Simulation summary

cubic ordered Mg₀.₂₅Zn₀.₇₅O in Pm3̄m | DFT-r2SCAN | clamped-ion permittivity ε_∞ computed with the r2SCAN functional 4.32
Cu2GeSe3 in Cc | DFT-r2SCAN | theoretical minimum direct band gap 0.12 eV; vs observed: band gap 0.81 eV (300 K, optical absorption edge)
In15MoSe16S8 in Cm | r2SCAN+rVV10 (remark: the magnetic order is undecided) | net magnetization 0.07 Bohr magnetons per atom
triclinic CdCuAgSiTeSe₃ in P1 | r2SCAN+rVV10 | calculated density 5.64 g cm⁻³ | decomposition energy ΔE_d (compound minus competing phases) 41 meV/atom | E_coh per atom 3.36 eV per atom
NeV8N8 in P-6m2, no spin | DFT-r2SCAN | calculated density 6.02 g cm⁻³ | E_coh per atom 5.15 eV per atom | Fermi-level density of states 0.428 per eV per atom
cubic Sn₄Cu₃SrO₁₂ in Im3̄ | r2SCAN, Reuss's bound at 300 K | Reuss bulk modulus K_R at 300 K (r2SCAN) 191.1 GPa
triclinic Cu₈OsB₈C₃₁N₃₂ in P1 | DFT-r2SCAN | calculated density 2.12 g cm⁻³ | decomposition energy ΔE_d (compound minus competing phases) 544 meV/atom | E_coh per atom 5.71 eV per atom
rhombohedral ordered Sn₀.₁₂₅Ge₀.₈₇₅Te in R3m, (011̄2)-oriented surface | r2SCAN+rVV10 | surface energy σ 0.39 J m-2
triclinic Ga₃MoN₂₀O₅₆ in P1 | r2SCAN+rVV10 | calculated density 2.51 g cm⁻³ | decomposition energy ΔE_d (compound minus competing phases) 35 meV/atom | E_coh per atom 3.84 eV per atom
hexagonal GaIrLi in P6₃/mmc | DFT-r2SCAN | shear elastic modulus 76 GPa | modulus of elasticity 196 GPa
YCuSb2 in P4/nmm | r2SCAN+rVV10 | degree of elongation of the equilibrium particle shape 1 | equilibrium morphology flatness 1.068 | Wulff area ratio A_{hkl}/A_total for the dominant form 20 % | area-weighted mean surface energy from the Wulff construction 0.95 J m-2 | formation energy ΔE_f for a 5 nm crystallite -0.553 eV per atom | sphericity of the equilibrium crystal shape 0.97
hexagonal In₂SrAs₂ in P6₃/mmc | DFT-r2SCAN | heat of formation -0.81 eV per atom
SrBiS2F in P4/nmm | HSE06+D3 | heat of formation -1.97 eV per atom
orthorhombic VAgRb₂Se₄ in Fddd | G0W0 with spin-orbit coupling | theoretical E_gap 2.29 eV
monoclinic Sr₂SiS₄ in P2₁ | DFT-r2SCAN | heat of formation -1.82 eV per atom
Tl2TiO3 in Pnma | the study of doping limits (r2SCAN, against HSE06's band edges) | n-type doping limit below the conduction band minimum 0.16 eV
orthorhombic NiMo₁₂Si₃ in Pmmm | DFT-r2SCAN | net magnetization 0.00 Bohr magnetons per atom
orthorhombic Na₂HoMoO₈As in Ibca | DFT-r2SCAN (remark: 4f moments left out) | net magnetization 0.00 Bohr magnetons per atom
cupromolybdite (Mo₂Cu₃O₉) | r2SCAN+U | net magnetization 0.00 Bohr magnetons per atom
orthorhombic AuCu₂ in Cmcm | DFT-r2SCAN | heat of formation -0.04 eV per atom
β-MoAg₂O₄ | DFT-r2SCAN | heat of formation -1.32 eV per atom; vs observed: formation enthalpy -200.5 kcal/mol (298 K)
AlN in F-43m | DFT-r2SCAN | calculated density 3.26 g cm⁻³ | E_coh per atom 5.80 eV per atom; vs observed: AlN (P63mc): cohesive energy 266.96 kcal/mol (enthalpy of atomisation at 298.15 K); AlN (wurtzite, P63mc): density 3.26 g/cm³ (300 K)
hexagonal YLu₃ in P6₃/mmc | DFT-r2SCAN | net magnetization 0.61 Bohr magnetons per atom
orthorhombic DyAsTe in Pnma | r2SCAN+rVV10 | compression modulus 74 GPa